Calculated properties

Ti5VC4 (C2/m) | r2SCAN | calculated band gap: 0.0 eV
KSrTiTaO6 (Cm) | HSE06 | calculated band gap: 3.2 eV
cesium gallium phosphide (CsGaP) (P42/mcm) | HSE06 | calculated band gap: 1.0 eV
thallium calcium oxide (Tl2Ca2O5) (C2/m) | HSE06 | calculated band gap: 1.7 eV
lithium copper silicide (Li3Cu12Si4) (I-43d) | r2SCAN | calculated band gap: 0.0 eV
Na3Ba2NbP4 (P-3m1) | HSE06 | calculated band gap: 1.0 eV
cesium samarium cadmium telluride (CsSmCdTe3) (Cmcm) | HSE06 (remark: 4f levels left out) | calculated band gap: 2.2 eV
2H-tantalum ditelluride | r2SCAN+D4 (remark: without spin-orbit coupling) | calculated band gap: 0.1 eV [expt.: TaTe2 (C2/m): band gap 0 eV (metallic, no gap)]
ScTi2B4C (P63/mmc) | r2SCAN | calculated band gap: 0.0 eV
zinc ruthenium telluride (Zn3Ru8Te19) (Pmn21) | r2SCAN | calculated band gap: 0.6 eV
Mo2P (P-62m) | r2SCAN | calculated band gap: 0.0 eV
sodium gold sulfide (NaAuS) (Ccc2) | PBEsol | calculated band gap: 2.2 eV
(NH4)3CsGe4Br12 (R3) | DD-r2SCANH with spin-orbit coupling | calculated band gap: 2.7 eV
KUS3 (P63/mmc) | HSE06 | calculated band gap: 1.7 eV
scandium hafnium telluride (Sc3HfTe4) (P-3m1) | r2SCAN | calculated band gap: 0.0 eV
lutetium bismuth oxide (LuBi3O6) (R3) | HSEsol | calculated band gap: 3.3 eV
intermetallic FeNi7 (Fm-3m) | r2SCAN | calculated band gap: 0.0 eV
(NOF2)(BF4) (P1) | r2SCAN+rVV10 | calculated band gap: 2.4 eV
TiPtSi (F-43m) | r2SCANh | calculated band gap: 1.7 eV
Al2SbAs (I-42d) | HSE06 | calculated band gap: 1.8 eV
Cu2CdGeSe3S (Cm) | HSE06 | calculated band gap: 1.0 eV
magnesium ruthenium oxide (MgRu2O6) (P42/mnm) | HSE06 | calculated band gap: 1.3 eV
KAsP2O7 (P-1) | r2SCAN | calculated band gap: 5.3 eV
InGaSe3 (Cc) | HSE06 | calculated band gap: 1.8 eV
La2SiP2O2 (Ibam) | HSE06 | calculated band gap: 1.5 eV
ilmenite cadmium titanate | r2SCANh | calculated band gap: 4.4 eV [expt.: CdTiO3 (R-3): band gap 4.03 eV (film, 174.85 nm, UV-Vis transmission)]
CuGaGeSiAs4 (I-4) | HSE06 | calculated band gap: 1.1 eV
CdSiAs2 (cadmium silicon arsenide) (P-42c) | HSE06 | calculated band gap: 0.5 eV [expt.: CdSiAs2 (chalcopyrite, I-42d): band gap 1.55 eV]
GdAu3O6 (P-3m1) | HSE06 | calculated band gap: 3.1 eV
titanium technetium silicide (TiTc2Si) (Fm-3m) | r2SCAN | calculated band gap: 0.0 eV
Ge2AsP (R3m) | HSE06 | calculated band gap: 1.2 eV
MgAl3ON3 (Pmn21) | DD-RSH-CAM | calculated band gap: 5.6 eV